Simulation summary

- Ti2TaW3Al10 in P4mm: rSCAN (remark: doubtful: it includes the strain energy of another functional's geometry) heat of formation -0.22 eV/atom
- monoclinic TaPtSe$_{4}$ in P2/m, #10: PBE+D3(BJ) heat of formation -0.44 eV/atom
- rhombohedral Hf$_{4}$WSi$_{5}$ in R$\bar{3}$m, #166, external pressure of 9 GPa: GGA-PBEsol near-Fermi-level density of states (DOS, window half-width ≈ 0.2 eV) 0.316 states/eV per atom
- TaNbCN in P3m1, at 7.5 GPa: SCAN near-Fermi-level density of states (DOS, window half-width ≈ 0.2 eV) 0.372 states/eV per atom, mean Fermi speed 4.745 10⁵ m/s
- B2 CuPd in Pm-3m, +2% biaxial strain in the (001) plane: r²SCAN mean atomic volume 13.5 A^3/atom; vs experimental value: unstrained CuPd (Pm-3m): volume 13.34 Å³/atom (diffraction)
- cubic KNaGeF$_{6}$ in F$\bar{4}$3m, #216, -1.5% (001) biaxial strain: GW (G₀W₀@PBE) calculated band gap 10.44 eV
- HfTi3O8 in C222: GGA-PBEsol mean atomic volume 12.0 A^3/atom
- monoclinic Ga$_{4}$SiO$_{8}$ in C2/m, #12, external pressure of 1.5 GPa: HSE06@PBE calculated smallest direct gap 4.574 eV
- hexagonal tungsten mononitride in P6$_{3}$/mmc, #194: GGA-PBEsol mean atomic volume 10.0 A^3/atom; vs experimental value: WN (P-6m2): volume 10.23 Å³/atom (diffraction)
- monoclinic Ti$_{3}$N$_{2}$O$_{3}$ in Cm, #8, +1% (010) biaxial strain: r²SCAN maximum first-shell N–neighbour separation r$_{max}$ 2.153 Å, strain perpendicular to the (010) plane -0.809 %
- LaYSe3 in P3m1, on the lattice of LaYS3: HSE06@PBE calculated band gap 2.11 eV
- tetragonal InH$_{2}$F in P4/mmm, #123, [001] axis strained uniaxially by +0.75%: PET-OMat-S (machine-learned potential) mean atomic volume 15.7 A^3/atom
- Mn3Ru3In2C2 in Pmmm: MACE-MPA-0 (machine-learned potential) (remark: not the ground state) bulk modulus 185 GPa
- rhombohedral ordered CdSe$_{0.5}$Te$_{0.5}$ in R3m, #160, -1.2% (0001) biaxial strain: GGA-PBE mean atomic volume 32.4 A^3/atom
- hexagonal KCu$_{4}$In$_{6}$ in P$\bar{6}$m2, #187: PET-OMAD-S (machine-learned potential) heat of formation -0.02 eV/atom
- orthorhombic ordered Ba$_{0.5}$Sr$_{0.5}$ZrO$_{3}$ in Amm2, #38: GGA-PBE heat of formation -3.29 eV/atom
- monoclinic HfSnO$_{4}$ in P2$_{1}$/c, #14: GGA-PBE energy relative to the R$\bar{3}$m phase -111.3 meV per atom
- hexagonal AgBSi in P6$_{3}$/mmc, #194, external pressure of 10 GPa: GGA-PBEsol ΔV/V$_{0}$ -7.303 %
- rhombohedral CrNbN$_{2}$ in R$\bar{3}$m, #166: DFT-LDA unit cell dimension a 3.029 Å, lattice parameter c 13.89 Å, theoretical density 7.808 g/cm3, average nearest-neighbour interatomic distance 2.069 Å
- cubic Lu$_{2}$CaS$_{4}$ in Fd$\bar{3}$m, #227: HSE06@PBE calculated band gap 3.71 eV
- GaY2N3 in P3m1: GGA-PBEsol calculated smallest direct gap 1.406 eV
- monoclinic ordered Ge$_{0.25}$Si$_{0.75}$O$_{2}$ in C2, #5, [100] axis strained uniaxially by -0.8%: DFT-LDA conduction-band effective mass 0.58 m_0
- MgSn3O4 in Pmm2, at 4.5 GPa: rev-vdW-DF2 unit cell dimension a 3.738 Å, cell parameter along the b axis 7.660 Å, lattice parameter c 4.406 Å, theoretical density 5.849 g/cm3, average nearest-neighbour interatomic distance 2.097 Å
- monoclinic CoNiGeSi in P2$_{1}$, #4, +1.6% (001) biaxial strain: rVV10 near-Fermi-level density of states (DOS, window half-width ≈ 0.2 eV) 0.508 states/eV per atom
- orthorhombic KLaTi$_{2}$O$_{6}$ in Amm2, #38: SevenNet-0 (machine-learned potential) (remark: without LO-TO splitting) highest-frequency Γ mode without LO–TO splitting 688 cm-1
- tetragonal CeFeIrP$_{2}$ in I$\bar{4}$m2, #119: GGA-PBE heat of formation -0.94 eV/atom
- ZrWSSe3 in P3m1: PBE+D3(BJ) heat of formation -0.86 eV/atom
- rhombohedral ordered HgSe$_{0.25}$Te$_{0.75}$ in R3m, #160: GGA-PBE heat of formation -0.25 eV/atom
- CdHgSe2 in P-4m2, at 1 GPa: DFT-LDA mean atomic volume 27.1 A^3/atom
- tetragonal ordered TlIn$_{0.5}$Ga$_{0.5}$Se$_{2}$ in I$\bar{4}$2m, #121, [001] axis strained uniaxially by +4.5%: SevenNet-0 (machine-learned potential) mean atomic volume 29.3 A^3/atom
- rhombohedral Li$_{5}$NCl$_{2}$ in R$\bar{3}$m, #166, external pressure of 6 GPa: GGA-PBEsol unit cell dimension a 3.482 Å, lattice parameter c 27.01 Å, theoretical density 2.101 g/cm3, average nearest-neighbour interatomic distance 2.102 Å
- LiNbO3-type magnesium metasilicate, [1$\bar{1}$00] axis strained uniaxially by -2.4%: GGA-PBEsol (remark: without LO-TO splitting) highest-frequency Γ mode without LO–TO splitting 845 cm-1; vs experimental value: unstrained MgSiO3 (R-3): highest zone-centre phonon 802 cm⁻¹ (powder, 293 K, Raman spectroscopy)